PBE run on Ta7TiC8 [Pmmm], +0.8% biaxial strain in the (001) plane finished: cell volume per atom = 11.2 A^3/atom
revPBE+D3(BJ) run on SbSeS [C2/m], at 1.5 GPa finished: cell volume per atom = 22.7 A^3/atom
PBEsol run on HfSiO4 [P-4m2, tetragonal], at 5 GPa finished: cell volume per atom = 9.6 A^3/atom; vs lab value: HfSiO4 (I41/amd) at ambient pressure: volume 10.73 Å³/atom (diffraction)
PET-OMAD-S (machine-learned potential) run on BaSrCaMgSi2O8 [P3m1, trigonal], under uniaxial strain of +1.5% in the [0001] direction finished: cell volume per atom = 12.8 A^3/atom
PET-OMat-S (machine-learned potential) run on Cu-Pb-Bi compound CuPbBi2 [P4/mmm, tetragonal] finished: cell volume per atom = 26.9 A^3/atom
PET-MAD-S 1.6 (machine-learned potential) run on ordered In0.5Ga0.5Se [I222, orthorhombic] finished: cell volume per atom = 26.1 A^3/atom
LDA run on HfZrVN3 [P3m1] (remark: doubtful) finished: cell volume per atom = 10.4 A^3/atom
PBEsol run on Au3In2Ag [C2/m], at 6 GPa (remark: doubtful: two programs disagree under PBEsol) finished: cell volume per atom = 17.8 A^3/atom
PET-OMat-S (machine-learned potential) run on Li-Mg-Pd-Cd compound LiMgPdCd [F-43m, cubic] finished: cell volume per atom = 17.3 A^3/atom
r²SCAN+D3(BJ)-ATM run on Ti6AlSiC4 [P-6m2, hexagonal], +3% (0001) biaxial strain finished: cell volume per atom = 12.8 A^3/atom
PBE+D3(BJ) run on ordered SnS1.5Se0.5 [Pm, monoclinic], +3% (100) biaxial strain finished: cell volume per atom = 23.8 A^3/atom
PBE+U run on ordered Cs0.5Rb0.5NiF4 [P4/nmm, tetragonal] finished: cell volume per atom = 15.7 A^3/atom
SevenNet-0 (machine-learned potential) run on Cs2AuGaCl6 (cesium gold gallium chloride) [Fm-3m, cubic] finished: cell volume per atom = 28.2 A^3/atom
rVV10 run on PtGe4STe4 [Cm, monoclinic] finished: cell volume per atom = 26.8 A^3/atom
r2SCAN run on Ag2CdGeS4 [Pmn21, orthorhombic] finished: cell volume per atom = 23.0 A^3/atom
WC run on Mn3AlC [Pm-3m], spins ferromagnetic finished: cell volume per atom = 10.7 A^3/atom